GaNiO3 (P6_3/mmc), -0.5% biaxial strain in the (11-20) plane
functional: r2SCAN
remark: without LO-TO splitting
highest Γ-point phonon frequency: 732 cm⁻¹

Al2As5In4N (Pm)
functional: PET-OMat-S (machine-learned potential)
E_form: -0.19 eV/atom

MoPb2 (I4/mcm)
functional: LDA
E_form: 0.30 eV/atom

Ag2Ba2Cl2SeTe (P4mm)
functional: HSE06
remark: without LO-TO splitting
highest Γ-point phonon frequency: 213 cm⁻¹

SiO2 (C2/m)
functional: rigid-ion Morse (force field)
atomic volume: 8.8 A^3/atom
measured: SiO2 (P3221): volume = 12.55 Å³/atom (diffraction)

Al3NbO7 (Cmcm)
functional: r2SCAN+D3(BJ)-ATM
remark: without LO-TO splitting
highest Γ-point phonon frequency: 1117 cm⁻¹

Cd3MgO6Zn2 (P3m1)
functional: PET-MAD-S 1.6 (machine-learned potential)
G_Hill: 24.13 GPa
VRH-averaged elastic modulus E: 67.69 GPa
C11: 145.2 GPa
C12: 92.57 GPa
C13: 98.29 GPa
C33: 186.1 GPa

zinc-blende PbTe
functional: HSE06
computed bandgap: 0.98 eV
measured: PbTe (cubic, Fm-3m): band gap = 0.29 eV (300 K)

CuSSe2SnY (Cc)
functional: r2SCAN
lowest zone-center optical phonon frequency (negative if imaginary): 48.56 cm⁻¹
mean electronic dielectric constant ε∞: 8.821
n_avg (long-wavelength limit, mean over directions): 2.970

Pb4Se4SnTe (R3m)
functional: optB86b-vdW
atomic volume: 29.7 A^3/atom

AuTiZr (I4mm)
functional: r2SCAN
ρ_calc: 9.780 g/cm^3
mean nearest-neighbour distance: 2.831 Å
unit-cell edge length a: 3.169 Å
lattice constant c: 11.36 Å
mean bond length between the Au site and its 12 nearest neighbours: 2.999 Å

I3Li6N (P-3m1)
functional: MACE-MPA-0 (machine-learned potential)
atomic volume: 20.4 A^3/atom

As4PdSr3 (Immm), +1.2% biaxial strain in the (001) plane
functional: SOGGA
mean density of states in a window of roughly ±0.2 eV centred on EF: 0.294 states/eV per atom
energy relative to the unstrained structure: 1.939 meV atom⁻¹
mean in-plane stress (negative in compression): 1.034 GPa

Hf2N2Se (P6_3/mmc), +1.5% biaxial strain in the (0001) plane
functional: r2SCAN
energy relative to the unstrained structure: 7.272 meV atom⁻¹
mean in-plane stress (negative in compression): 5.070 GPa

AlP (P-6m2)
functional: PBEsol
atomic volume: 16.4 A^3/atom

F6LiRbZr (P312)
functional: PBEsol
atomic volume: 17.2 A^3/atom